compound; symmetry; case; theory; remark; result; experimental value
CuCoP2O7; C2, monoclinic; at 16 GPa; LDA+U; -; largest atomic spin magnetic moment 2.709 Bohr magnetons; -
CsK2Ag3C6; C2/m, monoclinic; -; mBJ; doubtful; m_h* (harmonic average over directions) 2.063 m_0; -
CuSn2Te3; Immm; -; PET-OMat-S (machine-learned potential); -; incompressibility 49 GPa; -
C6H10O6; C2, monoclinic; -; r2SCAN+D3(BJ); -; average volume per atom 9 A^3/atom; volume = 9.23 Å³/atom (296 K, diffraction)